First-principles data

Q: What does DFT (PBEsol) give for orthorhombic Ag5CuSn2 [No. 25] ((100) in-plane biaxial strain of -2%)?
A: The volume is 17.2 Å³ per atom.

Task: estimate the DFT (PBE) result for orthorhombic PtNiGe2 [No. 26] ((001) in-plane biaxial strain of +3.6%) (remark: doubtful).
Answer: ΔE vs. the undeformed cell 17.82 meV per atom

Task: estimate the MACE-MPA-0 (machine-learned potential) result for MgCoO2 [P3m1] (remark: not the ground state).
Answer: wavenumber of the lowest-lying optical phonon at the Brillouin zone centre (negative if imaginary) 83.80 cm-1

Q: What does PBE0@PBE give for rhombohedral tungsten disulphide [No. 160] (at 3 gigapascals)?
A: The calculated Eg (direct) is 3.124 eV.
Experiment gives WS2 (3R, R3m) at ambient pressure a smallest direct gap of 2.06 eV (77 K, A exciton transition energy, exciton binding not added).

Task: estimate the DFT (PBEsol) result for NiCoB2 [P21/m].
Answer: formation energy -0.38 eV atom⁻¹

Q: What does PET-OMAD-S (machine-learned potential) give for PtS [P42/mmc] (+1% biaxial strain in the (100) plane)?
A: The wavenumber of the lowest-lying optical phonon at the Brillouin zone centre (negative if imaginary) is 101.6 cm-1.

Task: estimate the HSEsol result for ZrTiO4 [I-4m2].
Answer: calculated band-gap energy 3.72 eV
Experimentally, ZrTiO4 (alloy, Pbcn) has a band gap of 3.65 eV (diffuse reflectance at room temperature).

Task: estimate the DFT (PBEsol) result for HfN [P63/mmc] (remark: doubtful).
Answer: average nearest-neighbor distance 2.256 Å and length of lattice vector c 5.400 Å

Task: estimate the DFT (PBE) result for monoclinic Be2PdZnAl2 [No. 6].
Answer: density 4.642 g/cc, average nearest-neighbor distance 2.344 Å, unit-cell parameter a 5.702 Å, unit cell dimension b 5.220 Å, length of lattice vector c 6.454 Å and conventional-cell β 114.8 deg

Task: estimate the DFT (PBE) result for a nanosheet of boron antimonide.
Answer: VBM depth below vacuum 4.51 eV

Q: What does DFT (PBE) give for cubic SrSnO3 [Pm-3m]?
A: The bulk modulus K is 142 GPa.

Q: What does DFT (r2SCAN) give for eta2-AlCu?
A: The density of states N(E) averaged over approximately EF ± 0.2 eV is 0.192 states/eV per atom.

Task: estimate the DFT (PBE) result for epsilon-FeSi [P213] (+1.6% uniaxial strain along [001]).
Answer: ΔE vs. the undeformed cell 2.578 meV per atom and uniaxial stress (tension positive) 4.710 GPa

Q: What does rev-vdW-DF2 give for orthorhombic WMoIrCoCu4 [No. 38]?
A: The density of states N(E) averaged over approximately EF ± 0.2 eV is 0.968 states/eV per atom.

Q: What does SevenNet-l3i5 (machine-learned potential) give for rhombohedral ZrNbCN [No. 160]?
A: The volume is 11.9 Å³ per atom.

Q: What does DFT (PBEsol) give for orthorhombic ordered W0.5Mo0.5 [No. 38] (under uniaxial strain of -1.5% in the [010] direction)?
A: The largest W–ligand distance in the first coordination shell is 2.721 Å and the mean strain normal to the load axis is 0.416 %.

Task: estimate the MACE-MPA-0 (machine-learned potential) result for rhombohedral Cs2HfCl3Br3 [No. 160] (at 3 gigapascals).
Answer: volume 30.7 Å³ per atom

Q: What does hybrid DFT (HSE06) give for rhombohedral CdPbSTe [No. 160]?
A: The calculated band-gap energy is 1.45 eV.

Task: estimate the PBE+rVV10L result for hexagonal MnNiP [No. 189] ((0001) in-plane biaxial strain of -0.8%).
Answer: density of states N(E) averaged over approximately EF ± 0.2 eV 0.601 states/eV per atom, spin polarisation near the Fermi level -54.44 % and maximum atom-resolved spin moment 2.398 Bohr magnetons

Q: What does DFT (PBEsol) give for GeSi5N8 [Pm] (+2.25% shear strain between [001] and [010])?
A: The calculated Eg (direct) is 4.095 eV.

Q: What does DFT (PBEsol) give for tetragonal ZrGa3 [No. 139] (remark: without LO-TO splitting)?
A: The maximum zone-center phonon frequency (no LO-TO splitting) is 251 cm-1.

Q: What does DFT (PBEsol) give for orthorhombic Mn3AuZn4 [No. 65]?
A: The volume is 13.5 Å³ per atom.

Q: What does PBE0@PBE give for trigonal ordered CdSe0.25Te0.75 [No. 156] ((0001) in-plane biaxial strain of -2%)?
A: The calculated Eg (direct) is 1.634 eV.

Q: What does PET-OMat-S (machine-learned potential) give for BC8 germanium?
A: The bulk modulus K is 54 GPa.
Experiment gives Ge (diamond, Fd-3m) a bulk modulus of 75 GPa (300 K).